First-principles data

- Ba$_{3}$TaSe$_{6}$ (C2/m): LDA formation energy per atom -1.45 eV/atom
- Ge3Sn2Se2Te3 (C2/m): r2SCAN lowest optical phonon frequency at Γ (imaginary shown as negative) -96.69 1/cm
- D03 Ni$_{3}$Sn, pressure: 16 GPa: LDA density of states within about 0.2 eV of the Fermi energy 0.631 states/eV per atom, mean magnitude of the group velocity on the Fermi surface 5.059 10⁵ m/s
- SrN6 (P21/m), +1% uniaxial strain along [100]: HSE06 threshold energy for strong absorption (10 per micrometer) 5.624 eV, reflectivity R(λ = 589 nm) 10.11 %, refractive index at a wavelength of 589 nm 1.932, Im(ñ) at 589 nm 0.000, refractive index at a wavelength of 193 nm 3.228, Im(ñ) at 193 nm 1.490
- H$_{4}$MnBi$_{3}$NS$_{6}$ (R3): PBEsol lowest optical phonon frequency at Γ (imaginary shown as negative) 45.33 1/cm
- Ag$_{2}$BiSbSe$_{4}$ (Cmme): r2SCAN density 7.325 g cm⁻³, average nearest-neighbor distance 2.864 Å, unit-cell parameter a 8.224 Å, lattice constant b 11.55 Å, c-axis length 8.233 Å, average Bi-site bond length (6 nearest neighbors) 2.915 Å
- Fe4Ag3Pt2 (Imm2): r2SCAN volume 14.7 Å³/atom
- Ca$_{2}$OsBiO$_{6}$ (R$\bar{3}$), -1% isotropic strain within the (0001) plane: optB88-vdW total magnetic moment per atom 0.29 μ_B/atom
- Zr$_{3}$SnSe$_{6}$Te$_{2}$ (P1): LDA density of states within about 0.4 eV of the Fermi energy 0.294 states/eV per atom
- Ni2PtAl3 (Cmmm), on the lattice of Ru2PtAl3: HSE06 calculated bandgap 0.00 eV
- Ga2F3 (C2/m): r2SCAN m$_{e}$* 0.65 m_e
- Pb2H3Br (P-3m1): PBEsol density 8.058 g cm⁻³, average nearest-neighbor distance 2.431 Å, unit-cell parameter a 4.092 Å, c-axis length 7.069 Å, average Pb-site bond length (4 nearest neighbors) 2.346 Å
- SnGeSi$_{8}$ (Imm2), uniaxial strain ∥ [001]: -1%: HSE06 volume 21.5 Å³/atom
- LaLuAl2O6 (P-3m1): WC harmonic mean of the directional hole effective masses 1.908 m_e
- Cs$_{2}$Cu$_{2}$Cd$_{2}$Se$_{3}$S (Cm), uniaxial strain ∥ [100]: +2.25%: mBJ calculated bandgap 2.31 eV
- RuIrCo (Pmm2): r2SCAN density of states within about 0.2 eV of the Fermi energy 1.041 states/eV per atom, spin polarisation of the electronic states near the Fermi level -28.35 %, highest spin magnetic moment among all atomic sites 1.941 μB
- CsRbLi2Br4 (Imm2): PBEsol calculated bandgap 4.17 eV
- WMn$_{2}$Zn (P4/mmm): PBEsol volume 12.6 Å³/atom
- AgMgPS$_{2}$O$_{2}$ (C2): MACE-MPA-0 (machine-learned potential) (remark: without LO-TO splitting) highest optical phonon frequency at Γ 989 1/cm
- La$_{2}$AgPb (Fm$\bar{3}$m): r2SCAN+rVV10 density of states within about 0.2 eV of the Fermi energy 1.037 states/eV per atom, mean magnitude of the group velocity on the Fermi surface 2.268 10⁵ m/s
- CdHgZn$_{3}$Se$_{5}$ (Imm2), +1% isotropic strain within the (001) plane: PBEsol harmonic mean of the directional hole effective masses 0.121 m_e, E(ε) − E(0) 0.811 meV/atom, average of the two in-plane principal stresses (tension taken as positive) 0.585 GPa
- Na$_{3}$Ba$_{3}$As$_{2}$Bi (P$\bar{6}$2m), pressure: 3 GPa: BEEF-vdW calculated direct gap E$_{g}$,dir 0.867 eV
- wurtzite ZnTe (P63mc), -1.5% biaxial strain in the (11-20) plane: HSE06 calculated direct gap E$_{g}$,dir 2.250 eV, harmonic mean of the directional hole effective masses 0.317 m_e, E(ε) − E(0) 3.733 meV/atom, average of the two in-plane principal stresses (tension taken as positive) -1.387 GPa; vs measured: ZnTe (P63mc): band gap = 2.3 eV (nanostructure, micro-photoluminescence of single nanowires at room temperature); unstrained ZnTe (zinc blende, F-43m): hole mass = 0.6 m_e (single value)
- AuInGeSe$_{2}$S$_{2}$ (C2), uniaxial strain ∥ [100]: +0.8%: HSE06 calculated bandgap 1.76 eV
- Sc$_{3}$Ga$_{2}$Al$_{2}$N$_{7}$ (R3m), uniaxial strain ∥ [11$\bar{2}$0]: -1.2%: r2SCAN0 calculated bandgap 2.79 eV
- PbAs2S4 (R-3m): LDA formation energy per atom -0.36 eV/atom
- Ir7Ga (Fm-3m): SevenNet-0 (machine-learned potential) formation energy per atom -0.08 eV/atom
- La5V2O12 (C2/m), spins alternating (110) planes: r2SCAN (remark: doubtful) total energy referenced to the ferromagnetically initialised calculation -95.11 meV per V atom
- HgSb2SeSCl2 (Cm), +2% biaxial strain in the (100) plane: HSE06 calculated direct gap E$_{g}$,dir 1.989 eV
- W$_{2}$AgTe$_{4}$ (P3m1): r2SCAN+rVV10 volume 24.8 Å³/atom
- TaPd$_{2}$Ni (I4/mmm): PET-OMat-S (machine-learned potential) Hill-averaged shear modulus G$_{H}$ 83.92 GPa, Young's modulus E in the Hill approximation 223.0 GPa, second-order elastic constant C$_{11}$ 279.9 GPa, second-order elastic constant C$_{12}$ 203.2 GPa, second-order elastic constant C$_{13}$ 164.7 GPa, second-order elastic constant C$_{33}$ 328.0 GPa
- WTiO$_{4}$ (I4$_{1}$md), +0.8% isotropic strain within the (001) plane: r2SCAN E(ε) − E(0) 1.577 meV/atom, average of the two in-plane principal stresses (tension taken as positive) 2.941 GPa